Q: What does DFT-HSE06 give for CrB-type yttrium monosilicide?
A: The density of states within about 0.2 eV of the Fermi energy is 0.403 states/eV per atom and the ⟨v_F⟩ is 5.513 10⁵ m/s.

Task: estimate the DFT-r2SCAN result for Cu2ZnGeSe3Te (Cm).
Answer: ΔH_f -0.4 eV/atom

Q: What does PET-OMat-S (machine-learned potential) give for α-elemental tin (Fd3̄m, #227)?
A: The V/N is 37 A^3/atom.
As measured, it has a volume of 34.19 Å³/atom (diffraction).

Q: What does HISS give for barium silicofluoride (BaSiF₆) (Fm3̄m, #225)?
A: The computed E_gap is 10.2 eV.

Q: What does BEEF-vdW give for zincblende gallium mononitride?
A: The V/N is 12 A^3/atom.
As measured, GaN (P63mc) has a volume of 11.52 Å³/atom (diffraction).

Task: estimate the TASK result for Al₂GaInN₄ (R3m, #160).
Answer: computed direct band gap 2.002 eV

Task: estimate the DFT-PBEsol result for La3AsS2 (Immm).
Answer: Debye temperature derived from elastic moduli 305.9 K

Q: What does DFT-r2SCAN give for tribarium silicate (Ba₃SiO₅) (P4̄3m, #215)?
A: The V/N is 18 A^3/atom.
In experiments on Ba3SiO5 (I4/mcm), the volume is 16.62 Å³/atom (diffraction).

Task: estimate the DFT-HSE06 result for ScInO₂ (C2/m, #12).
Answer: V/N 15 A^3/atom

Task: estimate the SevenNet-l3i5 (machine-learned potential) result for Ir₂TaSc (Pm, #6) (remark: without LO-TO splitting).
Answer: highest optical phonon frequency at Γ 192 1/cm

Q: What does EAM (force field) give for CoZr₅ (P4/mmm, #123) (+4.5% shear deformation between [100] and [001])?
A: The energy relative to the unstrained structure is 7.531 meV per atom and the shearing stress (τ) is 2.601 GPa.

Q: What does DFT-HSE06 give for AuPd (P-6m2) (on the lattice of PtPd)?
A: The computed E_gap is 0.0 eV.

Task: estimate the DFT-PBEsol result for PbLi₂GeTeS₂Se (Cm, #8).
Answer: reciprocal of the direction-averaged inverse hole effective mass 0.643 m0 and maximum zone-centre vibrational frequency of the computational cell 375.9 1/cm

Q: What does DFT-HSE06 give for RuGa2 (Fddd)?
A: The computed E_gap is 0.6 eV.
Experiment gives it a band gap of 0.42 eV (thermal gap).

Task: estimate the PET-OMAD-S (machine-learned potential) result for Cs₂Te₅ (C2/m, #12).
Answer: shear modulus (VRH average) 8.21 GPa, Hill Young's modulus E_H 21.20 GPa, VRH Poisson's ratio 0.291, longitudinal sound speed in the polycrystalline material 2.272 km/s, polycrystalline transverse sound velocity 1.233 km/s and Debye temperature derived from elastic moduli 120.0 K

Q: What does optPBE-vdW give for Bi₃SbSe₃Te₃ (R3m, #160)?
A: The V/N is 33 A^3/atom.